First-principles data

Si₄CGe₃ (space group R3m, #160), Al replacing Si (Al_Si) (site 1 of 4), 25% Al by optB86b-vdW -> mean density of states in a window of roughly ±0.4 eV centred on EF 0.196 states/eV per atom
(001) CoPt surface (space group C2/m, #12), 8.8 Å film by MEAM (force field) -> surface energy σ 2.47 J m⁻²
(010) HfMoO₅ surface (space group Cm, #8), 9.6 Å film by GGA-PBEsol (remark: doubtful: the cells may differ in a second way, such as a distortion that only some of them made, so their differences needn't come from the stated change) -> computed smallest valence-to-conduction band gap at the same k-point 1.664 eV
YZn₅ (space group P6/mmm, #191) by GGA-PBE -> lattice parameter a 5.318 Å, lattice parameter c 4.203 Å; vs experimental value: a = 5.185, c = 4.382 Å (diffraction)
AlTe, two-dimensional structure by SCAN -> valence band maximum below the vacuum level 5.00 eV
TiTaSi₂ (space group Immm, #71), Ge replacing Si (Ge_Si), 1 in 16 by GGA-PBE -> lattice parameter a 3.579 Å, b-axis lattice constant 4.556 Å, lattice parameter c 7.536 Å, average distance from the dopant site to its 12 nearest neighbors 2.860 Å, per-atom volume change ΔV/V0 0.583 %
O3-type NaCrS₂, neutral vacant S site (Va_S), 28-atom cell, from the pure elements by r2SCAN+rVV10 (remark: doubtful: it includes the strain energy of another functional's geometry) -> formation enthalpy 4.01 eV
(112̄0) Mg₃STe₂ surface (space group P3̄m1, #164), 10.0 Å film by revPBE+D3(BJ) -> valence band maximum below the vacuum level 4.55 eV
MgMn₆Sn₆ (space group P6/mmm, #191) by r²SCAN -> magnetic moment 1.57 μB per atom
(100) ordered Mg₀.₅Cd₀.₅F₂ surface (space group Cmmm, #65), 7.0 Å film by LDA -> computed band gap 3.66 eV
Ga3AlSb2As2 (space group Pm) by GGA-PBEsol -> density 5.112 g cm⁻³, avg. NN distance rNN 2.498 Å, lattice parameter a 5.864 Å, b-axis lattice constant 4.174 Å, lattice parameter c 8.355 Å, interaxial angle β in the conventional cell 90.09 °
Ga₃Al₃PSb₅ (space group P3m1, #156), Sn replacing Al (Sn_Al) (site 2 of 3), 1 in 9 by optB88-vdW -> computed energy gap between occupied and unoccupied states 0.000 eV